Computed values

Co3NiSi8 (Pmmm), +1.5% uniaxial strain along [100] / PBE / V/N: 13.0 Å^3/atom
NiPS3 (C2/m), -0.5% biaxial strain in the (001) plane / HSE06 / theoretical bandgap: 2.61 eV; vs observed: unstrained NiPS3 (monoclinic, C2/m): optical gap 1.6 eV
NiMo (P-6m2), on the lattice of NiFe / rev-vdW-DF2 / total magnetic moment per atom: 0.00 μB per atom
Ruddlesden-Popper Sr2ZrO4 (I4/mmm), +1.6% biaxial strain in the (001) plane / r²SCAN (remark: doubtful) / average electron effective mass: 0.56 m_e
Cu3Se2 (Cmm2), -3.6% biaxial strain in the (001) plane / PBE (remark: doubtful: it relaxed to a cell whose proportions differ from the given one's by over 8%) / V/N: 17.4 Å^3/atom; vs observed: unstrained Cu3Se2 (P-421m): volume 17.54 Å³/atom (diffraction)
La2NiZnO6 (R-3) / HSE06 / theoretical E_g^dir: 2.618 eV
HfSn2SSe5, two-dimensional structure / LDA / theoretical E_g^dir: 0.865 eV
MgCdZn2O4 (P4mm) / LDA / length of lattice vector a: 3.090 Å / lattice parameter c: 8.665 Å / density ρ: 6.652 g/cm³ / mean nearest-neighbour distance: 2.064 Å
RuPd4AlI2, two-dimensional structure, +1% biaxial strain in its plane / PBE / D(E) averaged from about 0.2 eV below to about 0.2 eV above E_F: 0.908 states/eV per atom / total energy per atom referenced to zero strain: 1.640 meV atom⁻¹ / average in-plane stress (tensile positive): 1.142 N/m
Ge3Si (Pmn21), +1.5% uniaxial strain along [001], other dimensions held / r²SCAN / theoretical E_g^dir: 0.189 eV
SrHf5 (P2/m), +2.25% uniaxial strain along [010] / LDA / D(E) averaged from about 0.2 eV below to about 0.2 eV above E_F: 1.273 states/eV per atom
TiSiCSn (Pmm2) / rSCAN / total magnetic moment per atom: 0.37 μB per atom
GeSi9C2 (Pm) / PET-OMAD-S (machine-learned potential) (remark: without LO-TO splitting) / maximum zone-center phonon frequency (no LO-TO splitting): 736 cm-1
GdPtBi (P42/mmc) / PBEsol / total magnetic moment per atom: 2.38 μB per atom; vs observed: GdPtBi (F-43m): saturation moment per atom 2.167 μB (single crystal, in a saturating field, 1.4 K, high-field magnetisation)
Ta2Ru2PtCo3 (C2/m) / MACE-MPA-0 (machine-learned potential) / lowest ω_opt(Γ) (< 0 if imaginary): 39.45 cm-1
Co4Al3Fe (P4/mmm), +1% biaxial strain in the (100) plane / PBE / lattice parameter c: 2.913 Å / density ρ: 6.568 g/cm³ / mean nearest-neighbour distance: 2.471 Å / minimum first-shell distance around Co: 2.460 Å / longest Co–X distance (X = first-shell neighbor): 2.915 Å / lattice strain perpendicular to the (100) planes: -1.089 %
CsCl-type ScAl / PBE / K_0: 76 GPa
Na2TaNbO6 (Fm-3m), at 2.5 GPa / HSE06@PBE / theoretical E_g^dir: 3.875 eV
V3MoO6 (R3), on the lattice of Nb3MoO6 / PBEsol (remark: doubtful) / total magnetic moment per atom: 0.31 μB per atom
SnGe4Si (C2) / PBEsol / length of lattice vector a: 8.467 Å / b-axis length: 8.488 Å / lattice parameter c: 7.175 Å / density ρ: 5.633 g/cm³ / mean nearest-neighbour distance: 2.471 Å / angle β between the conventional lattice vectors a and c: 90.26 degrees
SnPbGe2 (Pmm2), -1.6% uniaxial strain along [001] / PBE / V/N: 31.4 Å^3/atom
Mo2S3Se (Pmn21), +1.5% biaxial strain in the (010) plane / PBE+D3(BJ) / total energy per atom referenced to zero strain: 6.063 meV atom⁻¹ / average in-plane stress (σ_xx + σ_yy)/2 (tensile > 0): 3.756 GPa
Al5P2As2Sb (Imm2) / GFN1-xTB (tight binding) (remark: without LO-TO splitting) / maximum zone-center phonon frequency (no LO-TO splitting): 417 cm-1
Ni2V2N (P4/mmm) / SevenNet-0 (machine-learned potential) / G_VRH: 79.48 GPa / Hill-averaged Young's modulus: 212.9 GPa / elastic tensor component C11: 464.4 GPa / elastic tensor component C12: 174.4 GPa / elastic tensor component C13: 109.7 GPa / elastic tensor component C33: 324.8 GPa